First-principles data

crystal & symmetry & system & theory & remark & cell volume per atom [Å³ per atom] & experimental value \\
\hline
ordered Mg$_{0.5}$Zn$_{0.5}$O & P$\bar{4}$m2 & -2% (001) biaxial strain & SCAN & - & 11.6 & - \\
hcp zinc & - & - & DFT-PBEsol & - & 14.4 & volume 15.21 Å³/atom (diffraction) \\
Cd$_6$S$_4$SeTe & P3m1 & - & DFT (r2SCAN) & - & 27.4 & - \\
NiCoGeSi & Pmm2 & +1.2% (010) biaxial strain & AM05 & - & 11.8 & - \\
SnSi3Ge4 & Amm2 & -2.4% biaxial strain in the (010) plane & DFT-PBE & - & 23.1 & - \\
SnCuO$_2$ & P4mm & - & DFT (LDA) & - & 14.6 & - \\
Ge₄SSeTe₂ & Pm, No. 6 & under biaxial strain of -0.8% in the (001) plane & r2SCAN+rVV10 & - & 25.1 & - \\
ordered W$_{0.5}$Mo$_{0.5}$N & P$\bar{6}$m2 & +1% (0001) biaxial strain & PET-MAD-S 1.6 (machine-learned potential) & - & 10.2 & - \\
cubic perovskite lead metastannate & - & at p = 4 GPa & DFT-PBEsol & - & 13.3 & PbSnO3 (Fd-3m) at ambient pressure: volume 15.39 Å³/atom (diffraction) \\
cobalt antimony sulfide & P2$_1$3 & [001] axis strained uniaxially by -1% & PET-OMAD-S (machine-learned potential) & - & 15.8 & unstrained CoSbS (Pmn21): volume 17.15 Å³/atom (diffraction) \\
aluminum tantalate & Cmc2$_1$ & at p = 6 GPa & DFT-PBEsol & - & 11.4 & AlTaO4 (C2/m) at ambient pressure: volume 11.73 Å³/atom (diffraction) \\
RuCoAl2 & I4mm & - & DFT-PBEsol & - & 12.3 & - \\
Sn$_2$Ag$_5$Hf & Pmm2 & - & DFT (r2SCAN) & - & 19.5 & - \\
beta-titanium & - & - & DFT-PBE & - & 17.2 & volume 17.68 Å³/atom (298 K, diffraction) \\
ordered PbS$_{0.5}$Se$_{0.5}$ & R$\bar{3}$m & -0.75% (0001) biaxial strain & DFT-PBE & - & 28.3 & - \\
MoReO$_6$ & P4mm & - & PET-OMAD-S (machine-learned potential) & - & 13.4 & - \\
SnCr$_3$N & R$\bar{3}$m & - & DFT-PBE & - & 12.4 & - \\
ReMoW$_2$Se$_8$ & P3m1 & [1$\bar{1}$00] axis strained uniaxially by -1% & PBE+D3(BJ) & - & 19.5 & - \\
cupric oxide & P4$_2$/mmc & +2.4% (001) biaxial strain & DFT-PBEsol & - & 11.0 & unstrained CuO (C2/c): volume 9.85 Å³/atom (diffraction) \\
Co3Ni2Ag & P-3m1 & - & SevenNet-l3i5 (machine-learned potential) & - & 12.0 & - \\
AlIn$_5$P$_6$ & Cm & [001] axis strained uniaxially by +3% & DFT-PBEsol & - & 24.7 & - \\
nickeline (nickel arsenide) & P6$_3$/mmc & -1% (0001) biaxial strain & MACE-MPA-0 (machine-learned potential) & - & 14.4 & unstrained NiAs (P63/mmc): volume 14.07 Å³/atom (diffraction) \\
sodium lanthanum titanate & P4/mmm & - & DFT-PBEsol & - & 11.6 & - \\
alpha-bismuth(III) oxide & - & +1.5% (010) biaxial strain & DFT-PBEsol & - & 16.4 & unstrained Bi2O3 (P21/c): volume 16.47 Å³/atom (diffraction) \\
VTaO$_4$ & Cmmm & - & DFT (LDA) & - & 10.5 & - \\
Ni$_3$PdSi$_4$ & Pmc2$_1$ & - & GFN1-xTB (tight binding) & doubtful: it relaxed to a cell whose proportions differ from the given one's by over 8% & 14.4 & - \\
BiBr3 & P-31m & - & PET-OMAD-S+D3(BJ) (machine-learned potential) & - & 32.0 & BiBr3 (C2/m): volume 36.37 Å³/atom (diffraction) \\
NbRuO$_4$ & Cmmm & - & DFT (LDA) & - & 10.8 & - \\
cubic germanium selenide & - & - & DFT-PBE & - & 22.7 & GeSe (Pnma): volume 22.91 Å³/atom (diffraction) \\
CdPbSeTe & R3m & [0001] axis strained uniaxially by +1.6% & DFT-PBEsol & - & 27.7 & - \\
TiSnS4 & Imma & -1% uniaxial strain along [010] & DFT (LDA) & - & 20.3 & - \\
ordered GaP$_{0.5}$Sb$_{0.5}$ & P3m1 & - & r2SCAN+D4 & - & 24.1 & - \\